Computed values

compound  space group  system  functional  volume [Å³/atom]  expt.
monoclinic C₁₀H₁₀Br₄  P2₁/c  -  r²SCAN+D3(BJ)  12.4  volume 12.87 Å³/atom (298 K, diffraction)
cubic ordered NbW₀.₅Mo₀.₅  Fm-3m  -  DFT (LDA)  16.1  -
tetragonal ZnAuY₄  P4/mmm  -  DFT (r2SCAN)  26.9  -
monoclinic In₅Te₆  C2/m  -  DFT (r2SCAN)  31.1  -
trigonal Pd₄Co₃Fe₃  P3m1  -  hybrid DFT (HSE06)  13.7  -
monoclinic TaAsP  P2/c  +1.6% uniaxial strain parallel to [010]  DFT (PBEsol)  16.8  -
hexagonal MoGe₂  P6₂22  (0001) biaxial strain, ε = +1.5%  PET-OMAD-S (machine-learned potential)  15.1  unstrained MoGe2 (Pnma): volume 15.65 Å³/atom (diffraction)
orthorhombic Cu₂GeSe₃  Cmc2₁  -  PET-OMat-S (machine-learned potential)  22.3  Cu2GeSe3 (Cc): volume 21.48 Å³/atom (293 K, diffraction)
orthorhombic Al₅CuAg₂  Cmmm  -  DFT (r2SCAN)  15.6  -
orthorhombic InGa₆As₅Bi₂  Imm2  -  DFT (PBEsol)  25.9  -
trigonal In₂CuAu₂Ni  P3m1  -  DFT (PBEsol)  16.2  -
tetragonal GaAlNi₂Ca  I-4m2  -  DFT (r2SCAN)  16.4  -